- Cd2Hg3S3Se2 [R-3m]: MACE-MPA-0 (machine-learned potential) mean atomic volume 22.7 Å3/atom
- CaF2 [Fm-3m], -1% uniaxial strain along [111]: DFT (r2SCAN) mean atomic volume 13.4 Å3/atom; vs experiment: unstrained CaF2 (Fm-3m): volume 13.59 Å³/atom (298 K, diffraction)
- TaNbMn2Cr2 [Imm2]: DFT-PBEsol mean atomic volume 13.1 Å3/atom
- Co2Pt4AuCu [P4mm], (110) plane strained biaxially by -1.5%: EAM (force field) mean atomic volume 13.5 Å3/atom
- NpSi2 [C2/c]: MACE-MPA-0 (machine-learned potential) mean atomic volume 18.3 Å3/atom
- C14 Laves phase TiCr2, (0001) plane strained biaxially by -2%: DFT (r2SCAN) mean atomic volume 13.0 Å3/atom; vs experiment: unstrained TiCr2 (P63/mmc): volume 14.05 Å³/atom (diffraction)
- Bi2O2Se [I4/mmm]: PET-MAD-S 1.6 (machine-learned potential) mean atomic volume 18.6 Å3/atom; vs experiment: volume 18.49 Å³/atom (diffraction)
- Hf2InTe4 [P2/m], under uniaxial strain of +1% in the [010] direction: DFT (r2SCAN) mean atomic volume 34.1 Å3/atom
- InBi4Se7 [P-3m1], (0001) plane strained biaxially by -1%: rVV10 mean atomic volume 29.2 Å3/atom
- NbMo3Se7Te [P3m1]: rev-vdW-DF2 mean atomic volume 21.3 Å3/atom
- tetragonal CHN [I4mm], at 4 GPa: r²SCAN+D4 mean atomic volume 9.9 Å3/atom
- PbHgTe2 [C2/m], (010) plane strained biaxially by -2.4%: DFT (r2SCAN) mean atomic volume 31.4 Å3/atom
- MgLa2Cu3Al4 [P-4m2]: PET-OMat-S (machine-learned potential) mean atomic volume 20.0 Å3/atom
- Mo4Rh8Co3Ir [Cm]: hybrid DFT (HSE06) (remark: doubtful) mean atomic volume 13.6 Å3/atom
- Nb6Fe7 [R-3m]: DFT-PBEsol mean atomic volume 13.5 Å3/atom
- V4MoGe3 [I4/mcm]: PET-MAD-S 1.6 (machine-learned potential) mean atomic volume 14.0 Å3/atom
- Hf2ZrCo [Cmc2_1], under uniaxial strain of -2.4% in the [100] direction: DFT-PBEsol mean atomic volume 18.5 Å3/atom
- infinite-layer GdNiO2: hybrid DFT (HSE06) mean atomic volume 12.0 Å3/atom
- V3W6Mo2 [C2/m]: PET-OMat-S (machine-learned potential) mean atomic volume 15.4 Å3/atom
- ScNi2Pt2Au [Imm2]: hybrid DFT (HSE06) mean atomic volume 14.9 Å3/atom
- GaAl4N2P3 [R3m], (10-10) plane strained biaxially by -1.6%: DFT-PBEsol mean atomic volume 16.0 Å3/atom
- SmB5C [P4mm], (001) plane strained biaxially by -0.5%: SevenNet-l3i5 (machine-learned potential) mean atomic volume 9.7 Å3/atom
- Cr2NbTe6 [P-31m]: DFT (LDA) (remark: not the ground state) mean atomic volume 23.8 Å3/atom
- Hf4InGa [C2/m]: DFT-PBEsol mean atomic volume 20.1 Å3/atom